CsCl-type GaNi was studied in r2SCAN+rVV10, where its lattice constant a equals 2.868 Å. When it is measured, a = 2.88 Å (CsCl type).
AlB2-type HfB2 (P6/mmm) was studied in MS2, where its lattice constant a equals 3.111 Å and its lattice constant c equals 3.490 Å. Experiment gives it a = 3.14, c = 3.48 Å (diffraction).
Sr3Ga3TaSi2O14 (P321) was studied in B3LYP, where its electronic permittivity equals 3.08.
Within optB88-vdW, n = 2 Ruddlesden–Popper Ti2Sr3O7 is found to have a calculated band gap of 1.94 eV. As measured, it has a band gap of 3.2 eV (layered perovskite).
Within HSE, the praseodymium arsenide PrAs (Fm-3m) (remark: 4f levels left out) is found to have a calculated band gap of 0.00 eV.
chiolite (Al3Na5F14) was studied in PBE0, where its formation energy equals -3.40 eV per atom. Experiment gives Al3Na5F14 (P4/mnc) a formation enthalpy of -7581.4 kJ/mol, or -3.5716 eV/atom (chiolite, single crystal, 298.15 K, solid-electrolyte emf).
NbCo3 (P63mc) was studied in r2SCAN+D4, where its spin moment of Nb equals 0.30 μB and its spin moment of Co equals 1.81 μB.
Within revPBE+D3, B2 AlCo is found to have a volume of 11.0 Å³ per atom.
Within r2SCAN+rVV10, C14 Os2Y (P6_3/mmc) is found to have a spin moment of Os of 0.00 μB.
Within r²SCAN, LiIn (Fd-3m) is found to have a bulk modulus of 40 GPa. Experimentally, it has a bulk modulus of 47 GPa.
Within HSE, Ca2Mg5Si8O24H2 (C2/m) is found to have a calculated least direct gap of 6.85 eV.
the zinc chromium oxide ZnCr2O4 (Fd-3m) was studied in optB86b-vdW, where its lattice constant a equals 8.324 Å. As measured, it has a = 8.327 Å (spinel, X-ray diffraction).
the rhenium boride ReB4 (P6_3/mmc) was studied in rVV10, where its bulk modulus equals 303 GPa.
monticellite (MgCaSiO4) was studied in rVV10, where its isotropic shear modulus equals 55.5 GPa, its isotropic Young's modulus equals 142 GPa, its isotropic Poisson's ratio equals 0.276, its elastic constant C11 equals 148 GPa, its elastic constant C12 equals 76.2 GPa and its elastic constant C13 equals 59.5 GPa. In experiments on it, the shear modulus is 55.2 GPa (monticellite (olivine), single crystal, 298 K, isotropic average).
Within rVV10, 1:2 ordered perovskite Ta2MgBa3O9 is found to have a volume of 14.1 Å³ per atom. When it is measured, the volume is 13.65 Å³/atom (diffraction).
Within AM05, the Ca-Zn compound CaZn2 (Imma) is found to have a bulk modulus of 50 GPa.
CoP3 skutterudite was studied in GGA-PBEsol, where its lattice constant a equals 7.641 Å. In experiments on it, a = 7.702 Å (skutterudite, 298 K).
Cd12Ge17B8O58 (P-4) (with r2SCAN cell and atomic positions) was studied in G0W0 from r2SCAN, plus r2SCAN's shift by spin-orbit coupling, where its calculated band gap equals 4.53 eV. When Cd12Ge17B8O58 (phase not stated) is measured, the band gap is 4.27 eV (powder).
Within PET-OMat (a learned potential that was trained on PBE), at its own relaxed structure and not DFT's, D022 Al3Nb is found to have a formation energy of -0.42 eV per atom.
Within HSE06+D3, the lutetium cobalt boride LuCo3B2 (P6/mmm) is found to have a volume of 10.5 Å³ per atom. Experiment gives it a volume of 10.77 Å³/atom (diffraction).
MgCr2O4 (Cmcm) was studied in r2SCANh (remark: in its own antiferromagnetic order), where its net magnetic moment equals 0.00 μB per atom.
Within r2SCAN+rVV10, danburite (CaSi2B2O8) is found to have a static dielectric constant of 6.9. Measurements on it find a static permittivity of 6.74 (by parallel-plate capacitance, on a single crystal).
Within revPBE+D3, CuBa2TeO6 (C2/m) (remark: the highest of several in any direction) is found to have a LO phonon at Γ of 646 cm⁻¹.
Within vdW-DF3-opt2, the Ce-Sn compound CeSn3 (Pm-3m) is found to have a lattice constant a of 4.692 Å. Experimentally, it has a = 4.721 Å (powder, 293 K, X-ray diffraction).